Crystal; Symmetry; Case; Theory; Remark; Calculated smallest direct band-gap energy E_g,dir [eV]; measured
TiS₃; P2₁/m; structure from r2SCAN with the rVV10 vdW correction; r2SCAN0; -; 2.00; band gap = 1.07 eV (optical absorption)
rock-salt RbI; -; -; B3LYP; -; 5.01; band gap = 6.3 eV (NaCl structure)
hexagonal YInO₃; P6₃cm; -; r2SCAN+D3; -; 2.89; -
BaGa₄Se₇; Pc; structure from r2SCAN with the rVV10 vdW correction; HSE06 with spin-orbit coupling; -; 2.51; band gap = 2.64 eV
Dy₄GaSbS₉; Aea2; -; HSE06 hybrid DFT; 4f levels left out; 3.18; band gap = 2.58 eV (orthorhombic)
1T-ZrSe₂; -; structure from r2SCAN with the rVV10 vdW correction; DD-r2SCANH with spin-orbit coupling; -; 1.68; smallest direct gap = 1.61 eV
γ-CsPbI3; Pnma; on the r2SCAN+rVV10 structure; mBJ; -; 2.29; -
Ni3V2O8; Cmce; -; rVV10; -; 1.09; band gap = 2.35 eV (Kagome staircase, commensurate antiferromagnetic state, single crystal, 1.6 K, optical absorption)
Li3N; P6/mmm; on the r2SCAN structure; evGW0; -; 2.66; -
LiCu3TiS4; P-43m; -; vdW-DF2; -; 1.78; -
Ba₂V₄Te₃O₁₈; C2/c; -; HSE06 hybrid DFT; -; 4.36; -
Cs₃Sb₂Br₉; P3̄m1; -; HSE06 hybrid DFT; -; 2.60; optical gap = 2.3 eV (powder)
TlHgCl₃; Pnma; structure from r2SCAN with the rVV10 vdW correction; LAK; -; 2.99; band gap = 2.74 eV (single crystal, 292 K, optical absorption edge)
CdSc₂S₄ thiospinel; -; structure from r2SCAN relaxation; CAM-B3LYP; -; 4.68; optical gap = 2.3 eV (spinel, optical absorption)
NbS₂Cl₂; C2/m; -; PBE+D3; -; 1.35; -
CoCr₂O₄ spinel; -; -; rVV10; -; 0.70; band gap = 2.5 eV (single crystal, 10 K, optical conductivity onset from reflectivity)
CdI2-type TiCl2; P-3m1; -; HSEsol; -; 2.53; -
gamma-Si₃N₄; Fd3̄m; structure from r2SCAN relaxation; G0W0@PBE; -; 5.26; band gap = 4.8 eV (cubic spinel, powder, soft X-ray absorption and emission spectroscopy)
monoclinic KYbW₂O₈; -; -; r2SCAN meta-GGA; -; 1.01; -
chalcopyrite ZnGeAs2; I-42d; -; revPBE+D3; -; 0.35; band gap = 1.15 eV (chalcopyrite, 300 K)
spinel HgIn₂S₄; -; -; HSE06 hybrid DFT; -; 1.74; smallest direct gap = 1.75 eV (optical reflection)
Na₂ZnGe₂Se₆; I4/mcm; structure from r2SCAN with the rVV10 vdW correction; G0W0@r2SCAN; -; 2.97; -
EuSe2; I4/mcm; -; HSEsol; -; 1.42; -
InI; Cmcm; structure from r2SCAN with the rVV10 vdW correction; HSE06 hybrid DFT; -; 1.60; -